Mn-Cr-Ga compound MnCrGa2 (Fm-3m, No. 225), under +2.25% shear between [110] and [001] | DFT-LDA (remark: doubtful) | near-Fermi-level density of states (DOS, window half-width ≈ 0.2 eV): 0.734 states/eV per atom
L12 Ga3Lu, under uniaxial strain of +1.5% in the [111] direction | optB88-vdW | cell volume per atom: 18.8 A^3/atom [lab value: unstrained Ga3Lu (Pm-3m): volume 18.11 Å³/atom (diffraction)]
double perovskite AlSr2SbO6 | GW (G0W0 from PBE) | calculated band gap: 4.31 eV
ZrNbP (zirconium niobium phosphide) (Pnma, No. 62), (001) in-plane biaxial strain of -1.2% | GGA-PBEsol | near-Fermi-level density of states (DOS, window half-width ≈ 0.4 eV): 0.428 states/eV per atom | strain energy per atom: 6.249 meV atom⁻¹ | mean in-plane stress σ_∥ (positive = tensile): -4.936 GPa
ordered Mg0.5Zn0.5Al2O4 (F-43m, No. 216) | GGA-PBE | E_form: -2.81 eV atom⁻¹
ordered W0.75Mo0.25O3 (P4/mmm, No. 123), (110) in-plane biaxial strain of +1% | DFT-LDA | cell volume per atom: 13.7 A^3/atom
Fe-Co-Ni compound Fe4Co3Ni (Cmmm, No. 65) | WC | net spin moment: 2.12 μB/atom
Zr2HfCN2 (P3m1, No. 156) | r²SCAN | E_form: -1.74 eV atom⁻¹
ZrNbO4 (zirconium niobium oxide) (P4/mmm, No. 123), under uniaxial strain of +2.4% in the [001] direction | DFT-LDA | cell volume per atom: 10.4 A^3/atom
Ge2SiC2 (R3m, No. 160) | PET-MAD-S 1.6 (machine-learned potential) | E_form: 0.80 eV atom⁻¹
ZrTi3Ge4Si4 (C2), +0.5% uniaxial strain along [001] | r²SCAN | a: 8.533 Å | cell length b: 4.987 Å | unit cell dimension c: 8.801 Å | mass per unit volume: 5.654 g/cm3 | nearest-neighbor distance averaged over all atoms: 2.589 Å | minimum first-shell distance around Ti: 2.597 Å
Si2CGe (I-42d, No. 122), (100) in-plane biaxial strain of +1.5% | DFT-LDA | cell volume per atom: 14.7 A^3/atom
In3P2As (P3m1), +0.75% biaxial strain in the (0001) plane | DFT-LDA | lowest ω_opt(Γ) (< 0 if imaginary): 42.53 1/cm
lautite (CuAsS) (Pnma), -1% biaxial strain in the (001) plane | DFT-LDA | cell volume per atom: 18.3 A^3/atom [lab value: unstrained CuAsS (Pnma): volume 19.35 Å³/atom (298 K, diffraction)]
YSc2In2N5 (yttrium scandium indium nitride) (R3m, No. 160) | rSCAN (remark: doubtful: it includes the strain energy of another functional's geometry) | E_form: -1.23 eV atom⁻¹
NdAuAl4Ge2 (R-3m) | GGA-PBE | calculated band gap: 0.00 eV [lab value: band gap 0 eV (metallic, no gap)]
InGe2TaTe8 (Cm, No. 8) | PBE+D3(BJ) | cell volume per atom: 28.2 A^3/atom
CrTiVN3 (P-3m1), on the lattice of CrTiNbN3 | DFT-LDA | net spin moment: 0.33 μB/atom
ordered GaTe0.25Se0.5S0.25 (P3m1, No. 156) | r²SCAN+D4 | conduction-band effective mass: 0.17 m0
rutile GeO2 (P42/mnm), at 5 GPa | r²SCAN (remark: without LO-TO splitting) | highest optical phonon frequency at Γ: 880 1/cm [lab value: GeO2 (rutile, P42/mnm) at ambient pressure: highest zone-centre phonon 870 cm⁻¹ (single crystal, B2g, Raman)]
TiVCN (R3m, No. 160) | GFN1-xTB (tight binding) | cell volume per atom: 8.8 A^3/atom
YAl3O6 (R3) | GGA-PBEsol | calculated smallest direct gap: 4.843 eV
Zr2VRu3Si3 (zirconium vanadium ruthenium silicide) (Amm2, No. 38) | GGA-PBEsol | net spin moment: 0.09 μB/atom
PbWO5 (lead tungsten oxide) (Amm2, No. 38) | GGA-PBEsol | cell volume per atom: 15.0 A^3/atom